* Rb2KNbO4 [I-42m, no. 121], point defect Ca_K, 1 out of 4: sX-LDA calculated maximum gap around the Fermi energy 3.896 eV, calculated ε(lowest unoccupied) − ε(highest occupied) 0.000 eV
* (110)-oriented TaRu3Si2 surface [P4/mmm, no. 123], film 8.2 angstroms in thickness: optB88-vdW electronic density of states near the Fermi level (within about 0.2 eV) 0.567 states/eV per atom
* TaCoTe2 [P21/c, no. 14], point defect P_Te (5-fold site), 1 out of 16: HSE06+D3(BJ) (remark: doubtful: the run may have ended in a false, metastable or unconverged electronic or spin state) ΔE_sub 0.2 eV
* Ni5GeS2 [I4/mmm, no. 139], point defect O_S, 1 out of 8: r2SCAN+rVV10 (remark: doubtful: the cells may be in different spin or electronic states, so their differences needn't come from the stated change) relative change in volume per atom -0.454 %
* SrLa3Au4 [P4/mmm, no. 123], neutral point defect Sr_La (site 3 of 3), supercell of 32 atoms: HSE06 electronic density of states near the Fermi level (within about 0.4 eV) 0.613 states/eV per atom
* ordered SnS1.2Se0.8 [P3m1, no. 156], neutral point defect V_S (site 2 of 6), 45-atom supercell, referenced to the pure elements: LDA (remark: doubtful: it includes the strain energy of another functional's geometry) E_form 1.6 eV
* Mg3Pd5AuZn3 [Imm2]: AM05 (remark: doubtful: it includes the strain energy of another functional's geometry) enthalpy of formation -0.6 eV/atom
* Cu3Au-type TiPt3, point defect Cr_Ti, 1 out of 8: PBEsol+DMFT maximum PM-phase persistent d-shell moment 4.322 μB, max. d-shell μ_inst 4.406 μB
* Fe4Pd3Ni [C2/m], (010) surface, 6.8 Å film: r²SCAN magnetic moment 1.8 μ_B/atom
* PdAu3In [Cmcm, no. 63]: MACE-MPA-0 (machine-learned potential) G_VRH 22.99 GPa, aggregate Young's modulus Y (VRH) 64.68 GPa, polycrystalline Poisson's ratio ν (Hill average) 0.406, longitudinal wave speed c_L in a polycrystal 3.132 km/s, v_t (polycrystal) 1.243 km/s, Θ_D (elastic) 159.6 K
* (11-20)-oriented RhPt3 surface [R-3m, no. 166], film 6.9 angstroms in thickness: r²SCAN electronic density of states near the Fermi level (within about 0.2 eV) 1.705 states/eV per atom
* Ag2PbSnCl6 [R3, no. 146], neutral point defect V_Ag (site 1 of 2), supercell of 30 atoms: r²SCAN net magnetic moment of the simulation cell (spin only) 1 μB, maximum local spin moment 0.269 μB
* H2Cd2O3 [P-3m1, no. 164], 2D slab, 1-layer slab: HISS calculated band gap 3.3 eV
* Sn4S5Te3 [Pm], neutral Sn vacancy (site 2 of 4), 24-atom cell: r2SCAN+D3(BJ) electronic density of states near the Fermi level (within about 0.4 eV) 0.159 states/eV per atom
* Fe13Ge3 [Pm-3m, no. 221], point defect Al_Ge, 1 out of 6: r²SCAN ΔE_sub -0.6 eV
* Pd5Au [C2/m, no. 12]: EAM (force field) lowest Γ-point phonon frequency excluding acoustic modes (imaginary reported as negative) 76.61 cm⁻¹
* ε-Ti2N [P42/mnm], V substituting for Ti, 12.5% V: PBEsol+DMFT maximum PM-phase persistent d-shell moment 0.197 μB, max. d-shell μ_inst 1.919 μB
* TlCoF6 [R-3, no. 148]: r²SCAN unit-cell parameter a 5.114 angstrom, lattice constant c 14.22 angstrom
* Y2Ir4CoSi3 [P-4m2, no. 115], point defect Ni_Ir (site 1 of 3), 1 out of 16: PBEsol electronic density of states near the Fermi level (within about 0.4 eV) 0.611 states/eV per atom, spin polarization near E_F -6.83 %, net magnetic moment of the simulation cell (spin only) 3.623 μB, maximum local spin moment 1.002 μB
* RhNi5Cu6 [P2/m, no. 10], point defect Fe_Ni (next to 8 Cu and 4 Ni), 1 out of 10: rMS-RPBEl (remark: doubtful: it includes the strain energy of another functional's geometry) ΔE_sub -0.2 eV
* TiPt4Pd3Si8 [Pm], neutral Si-on-Pt antisite (site 4 of 4), 32-atom cell: optPBE-vdW electronic density of states near the Fermi level (within about 0.4 eV) 0.394 states/eV per atom
* CaNi4Ge6 [I-42m, no. 121]: PBEsol K_0 115 GPa
* HfPdCu [I4mm, no. 107]: HSE06 (remark: doubtful: it includes the strain energy of another functional's geometry) enthalpy of formation -0.6 eV/atom
* MgHfNiCu [F-43m, no. 216], point defect Mn_Cu, 1 out of 8: mBEEF (remark: doubtful: it includes the strain energy of another functional's geometry) ΔE_sub 0.8 eV
* YZr2Ga [Cmcm], (001) surface, 8.3 Å film: PBEsol workfunction 3.4 eV
* (10-10)-oriented ordered Ba2Si0.5Ge0.5 surface [R-3m, no. 166], film 9.6 angstroms in thickness: PBEsol surface energy σ 0.4 J/m^2
* SrAg2GeS3Se [P1, no. 1], point defect Te_S (site 3 of 3), 1 out of 12: DSH+SOC calculated maximum gap around the Fermi energy 1.710 eV, calculated ε(lowest unoccupied) − ε(highest occupied) 1.710 eV
* (11-20)-oriented MgZn2O3 surface [P-3m1, no. 164], film 7.5 angstroms in thickness: HISS calculated band gap 2.8 eV [measured: MgZn2O3 (alloy, P63mc): band gap = 3.99 eV (film, optical transmission)]
* Ca3InN3 [P63/m, no. 176], neutral point defect V_Ca, supercell of 28 atoms: DSH (remark: doubtful: differences from other cells or methods may come from unequal k-meshes, smearings or other settings) maximum local spin moment 0.626 μB
* (110)-oriented ordered Zr0.5Ti0.5Fe surface [P4/mmm, no. 123], film 8.5 angstroms in thickness: r²SCAN workfunction 4.2 eV
* TiPt2, (010)-oriented film, ~8 Å thick, outermost Pt replaced by Pd: PBEsol mean NN distance 2.631 angstrom, thickness t measured between outermost atomic centres 5.609 angstrom, distance from a substituent to the closest unsubstituted atom of the slab 2.681 angstrom
* CaYPd6 [P4/mmm, no. 123], neutral point defect V_Ca, 32-atom supercell, referenced to the pure elements: MACE-MPA-0 (machine-learned potential) E_form 3.6 eV